Simulation summary

orthorhombic Si6Ta2Ti [C222], -2% [010] uniaxial strain | r2SCAN meta-GGA | V/N 14.1 A^3/atom
inverse perovskite AlNTi3, -1.5% [110] uniaxial strain | RPBE | V/N 14.3 A^3/atom
hexagonal C2GaTa [P63mc] | DFT (PBEsol) | V/N 13.1 A^3/atom
monoclinic Cd3S2Se [P2/m] | PET-MAD-S 1.6 (machine-learned potential) | V/N 21.1 A^3/atom
rock-salt LiCl [Fm-3m], +1.6% uniaxial strain along [001] | DFT (PBEsol) | V/N 16.3 A^3/atom; vs lab value: unstrained LiCl (Fm-3m): volume 17.00 Å³/atom (diffraction)
cubic gallium mononitride | DFT (PBE) | V/N 12.2 A^3/atom; vs lab value: GaN (P63mc): volume 11.52 Å³/atom (diffraction)
tetragonal C5Hf2Ta3 [I4/mmm] | DFT (PBEsol) | V/N 11.4 A^3/atom
cubic barium metastannate [Pm-3m], P = 4 GPa | rigid-ion Morse (force field) | V/N 13.7 A^3/atom; vs lab value: BaSnO3 (Pm-3m) at ambient pressure: volume 13.87 Å³/atom (diffraction)
Ce2YLuO6 [P3m1] | SevenNet-l3i5 (machine-learned potential) | V/N 14.5 A^3/atom
orthorhombic ClFOPb2 [Cmme] | DFT (PBE) | V/N 22.1 A^3/atom; vs lab value: volume 20.61 Å³/atom (diffraction)
orthorhombic Cd3MnTe4 [Pmm2] | DFT (PBEsol) | V/N 32.9 A^3/atom
In3Al3P2Sb4 [P3m1] | DFT (PBEsol) | V/N 28.8 A^3/atom